{"compound": "VHfCN", "space_group": "I4₁md", "method": "SevenNet-l3i5 (machine-learned potential)", "remark": "without LO-TO splitting", "top optical phonon [cm-1]": 597}
{"compound": "SrCa₂P₂", "space_group": "P3̄m1", "method": "LDA", "remark": "without LO-TO splitting", "top optical phonon [cm-1]": 272}
{"compound": "Cd2HgSeTe2", "space_group": "P3m1", "method": "Stillinger-Weber (force field)", "remark": "without LO-TO splitting", "top optical phonon [cm-1]": 236}
{"compound": "Au₅Ag", "space_group": "Cmmm", "system": "+1% uniaxial strain along [010]", "method": "EAM (force field)", "remark": "without LO-TO splitting", "top optical phonon [cm-1]": 143}
{"compound": "IrPdGe₄", "space_group": "P4/mmm", "method": "PBEsol", "remark": "without LO-TO splitting", "top optical phonon [cm-1]": 222}
{"compound": "Ir₂Pt", "space_group": "Immm", "system": "on the lattice of Ir2Ni", "method": "r²SCAN", "remark": "without LO-TO splitting", "top optical phonon [cm-1]": 222}
{"compound": "C16 Zr₂Ni", "method": "HSE12s", "remark": "without LO-TO splitting", "top optical phonon [cm-1]": 208}
{"compound": "LiRuIn₂", "space_group": "Fm3̄m", "method": "vdW-DF", "remark": "without LO-TO splitting", "top optical phonon [cm-1]": 282}
{"compound": "Sr3Sc2O6", "space_group": "I4/mmm", "method": "PBEsol", "remark": "without LO-TO splitting", "top optical phonon [cm-1]": 673}
{"compound": "KRbAuBr₃Cl", "space_group": "Pm", "method": "PBEsol", "remark": "without LO-TO splitting", "top optical phonon [cm-1]": 239}
{"compound": "MoCd₄", "space_group": "Im3̄m", "system": "on the lattice of MoIn4", "method": "PBEsol", "remark": "without LO-TO splitting", "top optical phonon [cm-1]": 240}
{"compound": "Ti2MnRu", "space_group": "Fm-3m", "method": "PBEsol", "remark": "without LO-TO splitting", "top optical phonon [cm-1]": 292}
{"compound": "Nb₃Rh", "space_group": "Pm3̄n", "system": "+1.5% biaxial strain in the (001) plane", "method": "PBEsol", "remark": "without LO-TO splitting", "top optical phonon [cm-1]": 288}
{"compound": "TiTa5", "space_group": "C2/m", "method": "MACE-MPA-0 (machine-learned potential)", "remark": "without LO-TO splitting", "top optical phonon [cm-1]": 171}
{"compound": "KNa₂TlBrCl₃", "space_group": "Pm", "system": "-3% biaxial strain in the (001) plane", "method": "HSE06", "remark": "without LO-TO splitting", "top optical phonon [cm-1]": 178}
{"compound": "Rh₁₀SnPb", "space_group": "C2/m", "system": "+2% uniaxial strain along [100], other dimensions held", "method": "PBEsol", "remark": "without LO-TO splitting", "top optical phonon [cm-1]": 219}
{"compound": "AgHg₂InS₄", "space_group": "I4̄2m", "system": "+3% uniaxial strain along [001], other dimensions held", "method": "LDA", "remark": "without LO-TO splitting", "top optical phonon [cm-1]": 299}
{"compound": "calcite-type GaBO₃", "space_group": "R3̄c", "system": "+1.6% uniaxial strain along [0001]", "method": "PBEsol", "remark": "without LO-TO splitting", "top optical phonon [cm-1]": 1231}
{"compound": "Ta₂TiNb₃", "space_group": "R3̄m", "method": "HSE06", "remark": "without LO-TO splitting", "top optical phonon [cm-1]": 358}
{"compound": "ScIr₂Ga", "space_group": "Fm3̄m", "system": "-1% biaxial strain in the (110) plane", "method": "PBEsol", "remark": "without LO-TO splitting", "top optical phonon [cm-1]": 299}
{"compound": "Sn4SSeTe2", "space_group": "Pmm2", "method": "PET-MAD-S 1.6 (machine-learned potential)", "remark": "without LO-TO splitting", "top optical phonon [cm-1]": 183}
{"compound": "RbAgI₂O₆", "space_group": "Pm", "system": "on the lattice of RbKI2O6", "method": "PBEsol", "remark": "without LO-TO splitting", "top optical phonon [cm-1]": 758}
{"compound": "PtPbBiO₆", "space_group": "P312", "system": "+1.2% biaxial strain in the (0001) plane", "method": "SevenNet-0 (machine-learned potential)", "remark": "without LO-TO splitting", "top optical phonon [cm-1]": 512}
{"compound": "ordered YAl₀.₅In₀.₅O₃", "space_group": "Cm", "system": "-2% biaxial strain in the (100) plane", "method": "PBEsol", "remark": "without LO-TO splitting", "top optical phonon [cm-1]": 749}
{"compound": "GeO₂", "space_group": "Ama2", "observed": "GeO2 (rutile-type, P42/mnm): highest zone-centre phonon 873 cm⁻¹ (300 K, micro-Raman spectroscopy)", "method": "r²SCAN", "remark": "without LO-TO splitting", "top optical phonon [cm-1]": 952}
{"compound": "Sc₂VZnN", "space_group": "P4/mmm", "method": "PET-OMat-S (machine-learned potential)", "remark": "without LO-TO splitting", "top optical phonon [cm-1]": 628}
{"compound": "Ba₃PtO₄", "space_group": "I4/mmm", "method": "PBEsol", "remark": "without LO-TO splitting", "top optical phonon [cm-1]": 631}
{"compound": "Mo₂PtCu", "space_group": "Pmm2", "method": "PBEsol", "remark": "without LO-TO splitting", "top optical phonon [cm-1]": 238}
{"compound": "La₂PtAl₃", "space_group": "R3̄m", "system": "at 0.5 GPa", "method": "HSE06", "remark": "without LO-TO splitting", "top optical phonon [cm-1]": 308}
{"compound": "Cs₃TlF₄", "space_group": "R3m", "method": "PBEsol+D3(BJ)", "remark": "without LO-TO splitting", "top optical phonon [cm-1]": 212}
{"compound": "AgCr4NiS8", "space_group": "F-43m", "system": "on the lattice of AgCr4NiSe8", "method": "PET-OMat-S (machine-learned potential)", "remark": "without LO-TO splitting", "top optical phonon [cm-1]": 313}
{"compound": "CdO", "space_group": "R3m", "observed": "CdO (rocksalt, Fm-3m): highest zone-centre phonon 262 cm⁻¹ (infrared measurements)", "method": "r²SCAN", "remark": "without LO-TO splitting", "top optical phonon [cm-1]": 465}